ZrTi2TaN4 (R3m)
functional: DFT (r2SCAN)
E_form: -1.69 eV atom⁻¹

tetragonal Cu2Rh4Zr5Hf (I4mm)
functional: r²SCAN+rVV10
E_form: -0.59 eV atom⁻¹

trigonal BGaAlP3 (P3m1)
functional: SCAN+rVV10
E_form: -0.32 eV atom⁻¹

CaMg3Te4 (Pm-3m)
functional: DFT (r2SCAN)
E_form: -1.17 eV atom⁻¹

Na2Ta2SeS3 (P3m1)
functional: r²SCAN+rVV10+SOC
E_form: -1.35 eV atom⁻¹

LiAgIn2S4 (I-4)
functional: r²SCAN+D3(BJ)-ATM
E_form: -0.91 eV atom⁻¹

AgCu6In (P-6m2)
functional: r²SCAN+D3(BJ)
E_form: 0.03 eV atom⁻¹

trigonal Ga3Cu2 (P-3m1)
functional: PBEsol+D3(BJ)
E_form: -0.08 eV atom⁻¹

LaAg3Si (I4mm)
functional: rev-vdW-DF2
remark: doubtful: it includes the strain energy of another functional's geometry
E_form: -0.24 eV atom⁻¹

Zn2Cd2SeS2Te (Cm)
functional: DFT (r2SCAN)
E_form: -0.75 eV atom⁻¹

tetragonal Mo2V (I4/mmm)
functional: hybrid DFT (HSE06)
E_form: -0.15 eV atom⁻¹

orthorhombic Ga2Al2As3Sb (Amm2)
functional: DFT (r2SCAN)
E_form: -0.43 eV atom⁻¹

rhombohedral CdPdInBa (R3m)
functional: r²SCAN+SOC
E_form: -0.53 eV atom⁻¹

trigonal Ba4B2O6BrCl (P3m1)
functional: MACE-MPA-0+D3(BJ) (machine-learned potential)
E_form: -2.97 eV atom⁻¹

monoclinic Bi10SrBa (C2/m)
functional: hybrid DFT (HSE06)
E_form: -0.29 eV atom⁻¹

trigonal TiZrHfBa3O9 (P3m1)
functional: DFT (r2SCAN)
E_form: -3.55 eV atom⁻¹

trigonal Bi2Pt2LaBa (P-3m1)
functional: DFT (r2SCAN)
E_form: -1.00 eV atom⁻¹

rhombohedral SnCu2Ba (R-3m)
functional: DFT (r2SCAN)
E_form: -0.29 eV atom⁻¹

rhombohedral CsBr3 (R-3m)
functional: DFT (r2SCAN)
E_form: -1.23 eV atom⁻¹
experimental value: CsBr3 (Pnma): formation enthalpy = -432.6 kJ/mol (298.15 K, National Bureau of Standards evaluation of measurements)

Sr2Ag8ZnHg (P-6m2)
functional: PET-OMat-S (machine-learned potential)
E_form: -0.20 eV atom⁻¹

Fe4AsP (Imma)
functional: rev-vdW-DF2
remark: not the ground state; doubtful: it includes the strain energy of another functional's geometry
E_form: -0.23 eV atom⁻¹

rhombohedral Y2SH4 (R-3m)
functional: DFT (r2SCAN)
E_form: -1.20 eV atom⁻¹

Au2CdSnS3Te (Cm)
functional: r²SCAN+SOC
remark: doubtful: it includes the strain energy of another functional's geometry
E_form: -0.26 eV atom⁻¹

rhombohedral NbHf2Se6 (R-3)
functional: rev-vdW-DF2
E_form: -1.19 eV atom⁻¹

YScIn2N4 (P4mm)
functional: DFT (PBEsol)
E_form: -0.86 eV atom⁻¹

Li2CuBiS4 (I-42m)
functional: DFT (r2SCAN)
E_form: -0.68 eV atom⁻¹

LaYSnSe (R3m)
functional: WC
remark: doubtful: it includes the strain energy of another functional's geometry
E_form: -1.32 eV atom⁻¹

tetragonal TlAuBa2O4 (P4/mmm)
functional: SCAN
remark: doubtful: it includes the strain energy of another functional's geometry
E_form: -1.77 eV atom⁻¹

hexagonal HfLiNO (P-6m2)
functional: RPA@r²SCAN
E_form: -2.24 eV atom⁻¹

Bi2TeS (R3m)
functional: DFT-LDA
remark: doubtful: it includes the strain energy of another functional's geometry
E_form: -0.13 eV atom⁻¹

tetragonal ZnYAgCa (P4mm)
functional: DFT-LDA
E_form: -0.33 eV atom⁻¹

KNaCdSe2 (I-4m2)
functional: DFT-LDA
remark: doubtful: it includes the strain energy of another functional's geometry
E_form: -0.88 eV atom⁻¹